Calculated properties

The (0001) surface of Zr2Al3C4 [P63/mmc] was studied in r2SCAN meta-GGA, where its adsorption energy of intact N2 (r²SCAN) equals -0.09 eV. Li4Hf3S8 [R-3m] was studied in r²SCAN+rVV10, without spin-orbit coupling, averaged at 300 K, over all directions, where its avg. mh* equals 1.08 mₑ. Within r2SCAN meta-GGA, BaPt3Al5 [Cmcm] is found to have an average volume per atom of 19.2 Å³ per atom. In the lab, SrHfO3 (Pnma) shows a band gap of 6.1 eV (film, spectroscopic ellipsometry). In the lab, SrHfO3 (cubic perovskite, Pm-3m) shows a band gap of 6.1 eV. In the lab, SrHfO3 (orthorhombic perovskite, Pnma) shows a density of 7.6 g/cm³. Within HSE06 hybrid DFT, SrHfO3 [R-3] is found to have a calculated Eg^dir of 6.27 eV, a calculated Eg^SOC of 6.20 eV, a volumetric mass density of 7.04 g/cm3 and an energy relative to competing phases of 67 meV per atom.